compound	symmetry	case	theory	volume [Å³/atom]	experiment
titanium orthosilicate (TiSiO₄)	I4₁md, #109	at 4.5 GPa	PET-OMat-S (machine-learned potential)	9.2	-
MoTaS4	P-6m2	at 1 GPa	PBE+D3(BJ)	17.7	-
Ba2ZrVS6	P-3m1	-1.5% biaxial strain in the (11-20) plane	CHGNet 0.3.0 (machine-learned potential)	24.6	-
Ru3Ag	Immm	-	PET-MAD-S 1.6 (machine-learned potential)	14.9	-
8H-zinc sulfide	-	-1% biaxial strain in the (10-10) plane	PET-MAD-S 1.6 (machine-learned potential)	19.4	unstrained ZnS (8-layer polytype, P63mc): volume = 19.71 Å³/atom (diffraction)
simple cubic antimony	-	-	rSCAN	29.6	volume = 31.55 Å³/atom (diffraction)
SiYb	Cmcm, #63	+1% biaxial strain in the (100) plane	PET-OMat-S (machine-learned potential)	20.8	-
zinc-blende ZnTe	-	+1% biaxial strain in the (001) plane	DFT (r2SCAN)	28.8	unstrained ZnTe (F-43m): volume = 28.08 Å³/atom (diffraction)
zinc metavanadate (ZnV₂O₆)	C2/m, #12	+1.6% biaxial strain in the (100) plane	SevenNet-0 (machine-learned potential)	13.8	unstrained ZnV2O6 (C2): volume = 11.07 Å³/atom (diffraction)
Cd₃SSeTe	P3m1, #156	-	DFT (PBE)	30.6	-
As₂CdCoSi₂	R3m, #160	-	SevenNet-l3i5 (machine-learned potential)	17.6	-
rock-salt hafnium nitride	-	at 3 GPa	PET-OMat-S (machine-learned potential)	11.5	HfN (Fm-3m) at ambient pressure: volume = 11.53 Å³/atom (diffraction)
Al₃N₄Y	P4̄3m, #215	-	DFT (PBEsol)	12.2	-
AsNa₆O₈P	P23, #195	-	SevenNet-0 (machine-learned potential)	14.0	-
L12 AlPt₃	-	-	DFT (PBEsol)	14.5	-
Ag₂AlGaS₄	I4̄, #82	+0.8% biaxial strain in the (001) plane	PET-OMAD-S (machine-learned potential)	20.9	-